r2SCAN run on Ge1 Mg3 N3 (space group #148) (remark: without LO-TO splitting) finished: highest phonon wavenumber at q = 0 (without LO–TO splitting) = 750 cm^-1
N12 run on SrPdCl6 (space group R-3) (remark: without LO-TO splitting) finished: highest phonon wavenumber at q = 0 (without LO–TO splitting) = 319 cm^-1
r2SCAN run on ScSbO4 (space group Cmmm) (remark: without LO-TO splitting) finished: highest phonon wavenumber at q = 0 (without LO–TO splitting) = 779 cm^-1
PBEsol run on C1 N1 (space group #58), uniaxial strain ε = -0.5% along [010] (remark: without LO-TO splitting) finished: highest phonon wavenumber at q = 0 (without LO–TO splitting) = 1332 cm^-1 [measured: unstrained C1 N1 (Pbca): highest zone-centre phonon = 2340 cm⁻¹ (20 K, Raman spectroscopy)]
HSE06+D3 run on calcium thioaluminate (space group #166), sheared by +3% between the [1-100] and [0001] axes (remark: without LO-TO splitting) finished: highest phonon wavenumber at q = 0 (without LO–TO splitting) = 601 cm^-1
HSE06 run on Co2 Fe1 Ni1 Zr2 (space group #12) (remark: doubtful; without LO-TO splitting) finished: highest phonon wavenumber at q = 0 (without LO–TO splitting) = 322 cm^-1
HSE06 run on KAgSnCl6 (space group P312) (remark: without LO-TO splitting) finished: highest phonon wavenumber at q = 0 (without LO–TO splitting) = 301 cm^-1
r2SCAN run on Fe6 Si1 Zn1 (space group #123) (remark: without LO-TO splitting) finished: highest phonon wavenumber at q = 0 (without LO–TO splitting) = 340 cm^-1
r2SCAN run on Na7 O6 Sb1 (space group #146) (remark: without LO-TO splitting) finished: highest phonon wavenumber at q = 0 (without LO–TO splitting) = 597 cm^-1
PBEsol run on antiperovskite La3InO, uniaxial strain ε = +1.5% along [110] (remark: without LO-TO splitting) finished: highest phonon wavenumber at q = 0 (without LO–TO splitting) = 356 cm^-1
AM05+SOC run on antiperovskite Ca3SnO (space group Pm-3m) (remark: without LO-TO splitting) finished: highest phonon wavenumber at q = 0 (without LO–TO splitting) = 291 cm^-1
SevenNet-l3i5 (machine-learned potential) run on Lu2 Mg1 O6 Rh1 (space group #148) (remark: without LO-TO splitting) finished: highest phonon wavenumber at q = 0 (without LO–TO splitting) = 648 cm^-1
MACE-MPA-0 (machine-learned potential) run on ZrFeRhGa (space group F-43m), -0.75% biaxial strain in the (001) plane (remark: without LO-TO splitting) finished: highest phonon wavenumber at q = 0 (without LO–TO splitting) = 203 cm^-1
r2SCAN run on In1 La1 Si2 (space group #164), biaxially strained by -4.5% in the (11-20) plane (remark: without LO-TO splitting) finished: highest phonon wavenumber at q = 0 (without LO–TO splitting) = 349 cm^-1
PET-MAD-S 1.6 (machine-learned potential) run on Ca8Cd3Ag (space group P422), on the lattice of Ca8Zn3Ag (remark: without LO-TO splitting) finished: highest phonon wavenumber at q = 0 (without LO–TO splitting) = 184 cm^-1
r2SCAN+rVV10 run on ReNCl4 (space group I4), at 4 GPa (remark: without LO-TO splitting) finished: highest phonon wavenumber at q = 0 (without LO–TO splitting) = 1032 cm^-1
r2SCAN run on Al6AsPS4 (space group C2/m) (remark: without LO-TO splitting) finished: highest phonon wavenumber at q = 0 (without LO–TO splitting) = 360 cm^-1
r2SCAN run on Ac1 In1 Se2 (space group #11), at the lattice parameters of AcInTe2 (remark: without LO-TO splitting) finished: highest phonon wavenumber at q = 0 (without LO–TO splitting) = 158 cm^-1
r2SCAN run on Cd7 S4 Te3 (space group #160) (remark: without LO-TO splitting) finished: highest phonon wavenumber at q = 0 (without LO–TO splitting) = 286 cm^-1
HSE06 run on B1 Hf1 In1 Ti2 (space group #123) (remark: without LO-TO splitting) finished: highest phonon wavenumber at q = 0 (without LO–TO splitting) = 695 cm^-1
PET-MAD-S 1.6 (machine-learned potential) run on InGa3Sb2As2 (space group R3m) (remark: without LO-TO splitting) finished: highest phonon wavenumber at q = 0 (without LO–TO splitting) = 258 cm^-1
rVV10 run on Hg1 Se1 Sn1 Te1 (space group #187) (remark: without LO-TO splitting) finished: highest phonon wavenumber at q = 0 (without LO–TO splitting) = 139 cm^-1
r2SCAN run on C2 La1 N1 Y2 (space group #164) (remark: without LO-TO splitting) finished: highest phonon wavenumber at q = 0 (without LO–TO splitting) = 475 cm^-1
PET-OMat-S (machine-learned potential) run on Co1 Mn1 Ni4 (space group #25), external pressure of 20 GPa (remark: without LO-TO splitting) finished: highest phonon wavenumber at q = 0 (without LO–TO splitting) = 341 cm^-1
r2SCAN run on Co3 Nb1 Ni1 Ta1 (space group #160) (remark: without LO-TO splitting) finished: highest phonon wavenumber at q = 0 (without LO–TO splitting) = 381 cm^-1
GFN1-xTB (tight binding) run on ordered InP0.25As0.75 (space group #6) (remark: without LO-TO splitting) finished: highest phonon wavenumber at q = 0 (without LO–TO splitting) = 326 cm^-1
r2SCAN run on Cd6 O8 Ti1 (space group #225) (remark: without LO-TO splitting) finished: highest phonon wavenumber at q = 0 (without LO–TO splitting) = 581 cm^-1
HSE06 run on ZnTe (space group P6422), +4.5% shear strain between [0001] and [1-100] (remark: without LO-TO splitting) finished: highest phonon wavenumber at q = 0 (without LO–TO splitting) = 200 cm^-1 [measured: unstrained ZnTe (zinc blende, F-43m): highest zone-centre phonon = 177 cm⁻¹ (single crystal, 300 K, off-resonance Raman)]
r2SCAN run on Ag1 Ca1 Ge2 Pt1 (space group #119) (remark: without LO-TO splitting) finished: highest phonon wavenumber at q = 0 (without LO–TO splitting) = 238 cm^-1
PBEsol run on Sc2CdO4 (space group R3m) (remark: without LO-TO splitting) finished: highest phonon wavenumber at q = 0 (without LO–TO splitting) = 607 cm^-1
PBEsol run on Mo2 Si3 Ti1 (space group #38), uniaxial strain ε = -1.5% along [010] (remark: without LO-TO splitting) finished: highest phonon wavenumber at q = 0 (without LO–TO splitting) = 395 cm^-1
PET-OMat-S (machine-learned potential) run on Cl2 F2 K1 Ti1 (space group #123) (remark: without LO-TO splitting) finished: highest phonon wavenumber at q = 0 (without LO–TO splitting) = 468 cm^-1